PBE+D3(BJ) gives cuprous aluminum tetrachloride (CuAlCl₄) (space group P2/m) a mean distance from the Al site to its 6 nearest neighbours of 2.352 Å.
LDA predicts that NaIn₃ (space group Pm3̄m) (on the lattice of NaPb3) (remark: doubtful: the k-mesh, or the interpolation on it, may be too coarse) has a density of states within about 0.2 eV of the Fermi level of 0.535 states/eV per atom.
r2SCAN gives SrMnSb₂ (space group I4̄m2) (at 8 GPa) a magnetic moment of 0.00 μB/atom.
PBEsol predicts that chalcopyrite cadmium germanium phosphide has an electron effective mass of 0.07 m_e.
PET-OMAD-S (machine-learned potential) gives CdZn5S6 (space group P3m1) an elastic constant C44 of 24.79 GPa.
PBEsol predicts that t-zirconia (-0.8% biaxial strain in the (001) plane) has a lattice constant a of 3.558 Å, a lattice constant c of 5.195 Å, a density of 6.222 g/cm³, a mean distance to the nearest neighbour of 2.069 Å, a shortest distance from O to its first shell of neighbours of 2.069 Å and a longest distance from O to its first shell of neighbours of 2.069 Å. In experiments on unstrained ZrO2 (tetragonal, P42/nmc), a = 5.11 Å (face-centred fluorite-type cell) and the density is 6.1 g/cm³.
PBE gives Na2Bi2O3Se (space group Imm2) a formation energy of -1.11 eV/atom.
rev-vdW-DF2 predicts that GePbCSn (space group Pmm2) (at 4.5 GPa) (remark: doubtful) has a mean Fermi velocity of 7.387 10⁵ m/s.
PBE gives niobium pentoxide (Nb₂O₅) (space group Pmmn) a volume of 14.3 Å³/atom. In the lab, Nb2O5 (C2/c) shows a volume of 11.91 Å³/atom (diffraction).
AM05+U gives EuPbTi2O6 (space group I-42m) (on the lattice of BaEuTi2O6) a theoretical band gap of 0.36 eV.
PET-OMat-S+D3(BJ) (machine-learned potential) gives ordered WS₁.₂₅Se₀.₇₅ (space group Pm) a volume of 18.5 Å³/atom.
GFN1-xTB (tight binding) predicts that Ge₅Si₂C (space group P3m1) (-1% biaxial strain in the (0001) plane) has a volume of 20.6 Å³/atom.
PBE0 predicts that ordered Ge₀.₇₅Si₀.₂₅ (space group P3m1) has a theoretical smallest direct gap of 1.516 eV.
PBE predicts that PdNiSi₂ (space group P2₁) (+1% biaxial strain in the (010) plane) has a density of states within about 0.2 eV of the Fermi level of 0.340 states/eV per atom, an energy relative to the unstrained cell of 0.722 meV/atom and a mean in-plane stress, positive in tension of 0.762 GPa.
PBEsol gives GaIn4P5 (space group Imm2) (at 0.5 GPa) a lattice constant a of 4.081 Å, a lattice constant b of 20.43 Å, a lattice constant c of 5.776 Å, a density of 4.716 g/cm³, a mean distance to the nearest neighbour of 2.464 Å and a mean distance from the In site to its 4 nearest neighbours of 2.532 Å.
PET-OMat-S (machine-learned potential) predicts that Ca2TiMnO6 (space group P4/mmm) (remark: not the ground state; without LO-TO splitting) has a highest zone-center phonon of 722 cm-1.